{"formula": "SiGe", "sg": "Fmmm", "case": "pressurized to 1 GPa", "xc": "hybrid DFT (HSE06)", "volume [A^3/atom]": 22}
{"formula": "Li2BiSbSe4", "sg": "P2/m", "xc": "hybrid DFT (HSE06)", "volume [A^3/atom]": 23}
{"formula": "NbMoAl10", "sg": "P312", "xc": "DFT-PBEsol", "volume [A^3/atom]": 16}
{"formula": "SrGeAs2O8", "sg": "C2/m", "xc": "DFT (r2SCAN)", "volume [A^3/atom]": 13}
{"formula": "ZnCo2In", "sg": "P4/mmm", "xc": "hybrid DFT (HSE06)", "volume [A^3/atom]": 13}
{"formula": "HfPdAuGa", "sg": "F-43m", "xc": "vdW-DF2", "volume [A^3/atom]": 19}
{"formula": "AlB4N5", "sg": "I-4", "case": "(001) biaxial strain, ε = +3%", "xc": "DFT (r2SCAN)", "volume [A^3/atom]": 7}
{"formula": "InHCl", "sg": "I4/mmm", "case": "at 2 GPa", "xc": "DFT-PBEsol", "remark": "doubtful: two programs disagree under PBEsol", "volume [A^3/atom]": 20}
{"formula": "TaFeCoSi", "sg": "F-43m", "xc": "DFT (r2SCAN)", "volume [A^3/atom]": 12}
{"formula": "LiTlCl2", "sg": "Cmcm", "xc": "r2SCAN+rVV10+SOC", "volume [A^3/atom]": 25}
{"formula": "AlB2N3", "sg": "Imm2", "xc": "TM", "volume [A^3/atom]": 7}
{"formula": "Li3NbS3Te", "sg": "R3m", "xc": "TM", "remark": "doubtful: the cell isn't fully relaxed", "volume [A^3/atom]": 28}
{"formula": "KCdYF6", "sg": "P312", "xc": "r2SCAN+D3(BJ)-ATM+SOC", "volume [A^3/atom]": 18}
{"formula": "Au6InSn", "sg": "P-6m2", "xc": "MACE-MPA-0 (machine-learned potential)", "volume [A^3/atom]": 19}
{"formula": "Al5Bi2AsSe3", "sg": "Pmm2", "xc": "hybrid DFT (HSE06)", "volume [A^3/atom]": 28}
{"formula": "In4O4I3Br", "sg": "Cm", "xc": "rVV10", "volume [A^3/atom]": 24}
{"formula": "ε-Ag3Sn", "sg": "Pmmn", "xc": "DFT-PBEsol", "volume [A^3/atom]": 18, "experiment": "volume 18.49 Å³/atom (diffraction)"}
{"formula": "In2AlGa3N6", "sg": "P1", "xc": "DFT (r2SCAN)", "volume [A^3/atom]": 12}
{"formula": "NaErSe2", "sg": "R-3m", "xc": "HSE12s", "volume [A^3/atom]": 25}
{"formula": "Mo2CuRh", "sg": "I4/mmm", "xc": "r2SCAN+rVV10", "volume [A^3/atom]": 14}
{"formula": "Hf4BN3", "sg": "Pm-3m", "xc": "AM05", "volume [A^3/atom]": 12}
{"formula": "Ga2Al2PAs3", "sg": "Fmm2", "case": "(001) biaxial strain, ε = -0.75%", "xc": "PET-OMat-S (machine-learned potential)", "volume [A^3/atom]": 23}
{"formula": "Lu3S2", "sg": "R-3m", "xc": "r2SCAN+SOC", "volume [A^3/atom]": 22}
{"formula": "MgYZr2C", "sg": "P4/mmm", "xc": "DFT (r2SCAN)", "volume [A^3/atom]": 21}